First-principles data

Q: What does r²SCAN give for BaPr<sub>2</sub>PdO<sub>5</sub> [P4/mbm] (remark: 4f levels left out)?
A: The pressure coefficient of the band gap dE_g/dP is 23.3 meV/GPa, the computed band gap volume deformation potential is -3.05 eV, the computed volume deformation potential of the minimum direct band gap is -2.67 eV and the incompressibility K is 131 GPa.

Task: estimate the r²SCAN result for SrAgScSe<sub>3</sub> [C2/m].
Answer: pressure coefficient of the band gap dE_g/dP -33.6 meV/GPa, computed band gap volume deformation potential 1.94 eV, computed volume deformation potential of the minimum direct band gap 1.76 eV and incompressibility K 57.7 GPa

Q: What does r²SCAN+U give for Sr<sub>3</sub>Mn<sub>2</sub>ZrO<sub>9</sub> [P-3m1]?
A: The pressure coefficient of the band gap dE_g/dP is 35.7 meV/GPa, the computed band gap volume deformation potential is -6.32 eV, the computed volume deformation potential of the minimum direct band gap is -6.73 eV, the d ln M/d ln V is 0.47 and the incompressibility K is 177 GPa.

Task: estimate the r²SCAN result for Ba<sub>2</sub>CaB<sub>2</sub>S<sub>6</sub> [C2/m].
Answer: pressure coefficient of the band gap dE_g/dP -16.1 meV/GPa, computed band gap volume deformation potential 0.65 eV, computed volume deformation potential of the minimum direct band gap 0.90 eV and incompressibility K 40.5 GPa

Task: estimate the r²SCAN result for MnScN2 [C2/m].
Answer: pressure coefficient of the band gap dE_g/dP -29.9 meV/GPa, computed band gap volume deformation potential 6.01 eV, computed volume deformation potential of the minimum direct band gap 4.22 eV, d ln M/d ln V 0.47 and incompressibility K 201 GPa

Q: What does r²SCAN give for orthorhombic Ba(H<sub>2</sub>PO<sub>4</sub>)<sub>2</sub>?
A: The pressure coefficient of the band gap dE_g/dP is 94.9 meV/GPa, the computed band gap volume deformation potential is -3.19 eV, the computed volume deformation potential of the minimum direct band gap is -3.19 eV and the incompressibility K is 33.6 GPa.

Task: estimate the r²SCAN+rVV10 result for C<sub>9</sub>H<sub>14</sub>Br<sub>2</sub>O<sub>2</sub> [P-1].
Answer: pressure coefficient of the band gap dE_g/dP -4.4 meV/GPa, computed band gap volume deformation potential 0.05 eV, computed volume deformation potential of the minimum direct band gap 0.10 eV and incompressibility K 11.4 GPa

Q: What does r²SCAN give for Sr2Cu3O5 [Immm]?
A: The pressure coefficient of the band gap dE_g/dP is 4.6 meV/GPa, the computed band gap volume deformation potential is -0.58 eV, the computed volume deformation potential of the minimum direct band gap is -0.26 eV, the d ln M/d ln V is 0.11 and the incompressibility K is 126 GPa.

Task: estimate the r²SCAN+U result for MnFeF<sub>4</sub> [P2<sub>1</sub>/c].
Answer: pressure coefficient of the band gap dE_g/dP 9.4 meV/GPa, computed band gap volume deformation potential -0.93 eV, computed volume deformation potential of the minimum direct band gap -1.17 eV, d ln M/d ln V 0.06 and incompressibility K 99.1 GPa

Q: What does r²SCAN give for Tl<sub>4</sub>CdV<sub>5</sub>O<sub>15</sub>Cl [P4]?
A: The pressure coefficient of the band gap dE_g/dP is -148 meV/GPa, the computed band gap volume deformation potential is 3.88 eV, the computed volume deformation potential of the minimum direct band gap is 3.59 eV and the incompressibility K is 26.3 GPa.

Task: estimate the r²SCAN+rVV10 result for Zn<sub>2</sub>(O<sub>2</sub>)F<sub>4</sub> [C2/m].
Answer: pressure coefficient of the band gap dE_g/dP 145 meV/GPa, computed band gap volume deformation potential -3.55 eV, computed volume deformation potential of the minimum direct band gap -1.99 eV, d ln M/d ln V -0.01 and incompressibility K 24.5 GPa

Task: estimate the r²SCAN result for Ba<sub>2</sub>LaCu<sub>2</sub>NbO<sub>8</sub> [I4/mcm].
Answer: pressure coefficient of the band gap dE_g/dP 4.5 meV/GPa, computed band gap volume deformation potential -0.59 eV, computed volume deformation potential of the minimum direct band gap 0.43 eV, d ln M/d ln V 0.12 and incompressibility K 130 GPa

Task: estimate the r²SCAN result for HgTeO3 [P-1].
Answer: pressure coefficient of the band gap dE_g/dP -55.0 meV/GPa, computed band gap volume deformation potential 1.70 eV, computed volume deformation potential of the minimum direct band gap 0.40 eV and incompressibility K 30.9 GPa

Task: estimate the r²SCAN result for orthorhombic Sr₂ZnTiS₅ [Cmc2₁, no. 36].
Answer: pressure coefficient of the band gap dE_g/dP -14.4 meV/GPa, computed band gap volume deformation potential 0.76 eV, computed volume deformation potential of the minimum direct band gap 0.66 eV and incompressibility K 52.7 GPa

Q: What does r²SCAN give for cubic SrZrO3 [Pm-3m]?
A: The pressure coefficient of the band gap dE_g/dP is 15.3 meV/GPa, the computed band gap volume deformation potential is -2.54 eV, the computed volume deformation potential of the minimum direct band gap is -1.15 eV and the incompressibility K is 166 GPa.
Experiment gives SrZrO3 (Pnma) a bulk modulus of 157 GPa (powder, quoted from McKnight et al. and Knight and Bull).

Task: estimate the r²SCAN+rVV10 result for C<sub>5</sub>NCl<sub>5</sub> [Pc].
Answer: pressure coefficient of the band gap dE_g/dP -112 meV/GPa, computed band gap volume deformation potential 1.45 eV, computed volume deformation potential of the minimum direct band gap 1.45 eV and incompressibility K 13.0 GPa